First-principles data

SrMgSn2O6 (#162); HSE06 hybrid DFT; volume: 15 Å³ per atom
InSnTe (#166); r2SCAN+rVV10; volume: 36 Å³ per atom
ScSiTe (#187); r2SCAN+rVV10; volume: 24 Å³ per atom
Rb2Pd3S4 (Fddd); HSE06 hybrid DFT; volume: 26 Å³ per atom
LiLuO2 (R-3m); r2SCAN meta-GGA; volume: 12 Å³ per atom
RbAgCrO4 (P3m1); r2SCAN+rVV10; volume: 16 Å³ per atom
LuAu4 (#87), nonmagnetic calculation; r2SCAN+rVV10; volume: 18 Å³ per atom
AgTmTe2 (#164); r2SCAN+rVV10; volume: 28 Å³ per atom
Lu2ZrSb2 (#129); DFT (PBEsol); volume: 25 Å³ per atom
Na2TiWO6 (#14); r2SCAN meta-GGA; volume: 11 Å³ per atom
BaSrTi2O6 (#8); r2SCAN+rVV10; volume: 12 Å³ per atom
Mg4In4Sn (#139); r2SCAN meta-GGA; volume: 23 Å³ per atom
TlPbSeF (R3m); rev-vdW-DF2; volume: 26 Å³ per atom
YAlBr6 (#146); r2SCAN+rVV10; volume: 30 Å³ per atom
LiCuF4 (#140); r2SCAN+rVV10; volume: 10 Å³ per atom
RuPd2Al3 (P-3m1); r2SCAN meta-GGA; volume: 14 Å³ per atom
ZrCuH3 (Cmcm); r2SCAN meta-GGA; volume: 8 Å³ per atom
ReSeS (#216); r2SCAN+rVV10; volume: 19 Å³ per atom
Rb4Au2O (#139); r2SCAN meta-GGA; volume: 37 Å³ per atom
MgIn2Se4 (#227); r2SCAN+rVV10; volume: 26 Å³ per atom
Zr3C2 (#70); r2SCAN meta-GGA; volume: 16 Å³ per atom
Zr3Ir (#121); r2SCAN meta-GGA; volume: 21 Å³ per atom [observed: volume = 20.59 Å³/atom (diffraction)]
LiMg2Ru (#225); r2SCAN meta-GGA; volume: 16 Å³ per atom
TlAgS (Pnma); r2SCAN meta-GGA; volume: 24 Å³ per atom